Calculations on Pb4SSeTe2 [R3m] with HSE06 yield a calculated band gap of 1.47 eV.
Calculations on CuMo3Ti4 [Pmmm] with PBEsol yield a room-temperature resistivity of 33.7 micro-ohm cm.
With PBE0, we obtain for Hg2PbS3 [Cc] (on the lattice of CdHg2S3) (remark: doubtful: a control may not isolate what it is meant to, or may not be quite as described) a calculated minimum direct band gap of 2.957 eV.
With GFN1-xTB (tight binding), we obtain for WMoS2Se2 [P-6m2] (remark: doubtful: it relaxed to a cell whose proportions differ from the given one's by over 8%) a cell volume per atom of 18.2 A^3/atom.
Calculations on Al3Ga2N5 [I4/mmm] (+2.4% shear strain between [110] and [001]) with PBEsol yield an energy relative to the unstrained structure of 4.150 meV atom⁻¹ and a shear stress τ of 6.326 GPa.
With PET-OMat-S (machine-learned potential), we obtain for Cd3STe3Zn [Pmm2] (+2% uniaxial strain along [001]) a cell volume per atom of 31.9 A^3/atom.
With PBEsol, we obtain for InNY3 [Pm-3m] a cell volume per atom of 21.6 A^3/atom.
With r2SCAN, we obtain for Ca4Se3Te [I4/mmm] (remark: doubtful) an electron band mass of 0.39 m₀.
Measurements on AsLiZn (F-43m) find a hole mobility of 30 cm²/(V s) (1e+17 carriers per cm³, 295 K, Hall mobility, Hall effect). Measurements on AsLiZn (F-43m) at ambient pressure find an electron mobility of 4.8 cm²/(V s). With PBEsol on HSE06 bands + spin-orbit coupling, we obtain for Nowotny–Juza AsLiZn (at 1.5 GPa) a direction-averaged μe at 300 K of 250.5 cm²/Vs and a 300 K hole mobility μp, avg. over crystal directions of 227.7 cm²/Vs.
Calculations on AlCOY [P63mc] with PBEsol yield a ΔHf of -1.71 eV/atom.
With r2SCAN, we obtain for BiPSc2 [P63/mmc] (+1% biaxial strain in the (11-20) plane) a lattice parameter along the a axis of 3.944 Å, a c of 13.71 Å, a density of 5.997 g/cm³, an average nearest-neighbor distance of 2.758 Å, a d_min(Bi–first shell) of 3.015 Å and a largest Bi–ligand distance in the first coordination shell of 3.018 Å.
Calculations on Br2SSr2 [C2/m] with rVV10 yield a cell volume per atom of 32.6 A^3/atom.
Calculations on Sc5TiW2Zn4 [I4mm] with PBEsol yield a ΔHf of -0.12 eV/atom.
Calculations on B4InP4Sb [I-4] with AM05 yield a cell volume per atom of 15.1 A^3/atom.
With PET-MAD-S 1.6 (machine-learned potential), we obtain for MgO2Zn [R-3m] an energy per atom referenced to the P-6m2 structure of -3.54 meV atom⁻¹.
Calculations on F6In2Th [P-62m] with PBEsol yield a hole effective mass (harmonic mean over directions) of 1.160 m₀ and a largest normal-mode wavenumber at the simulation cell's Brillouin-zone center of 436.0 cm⁻¹.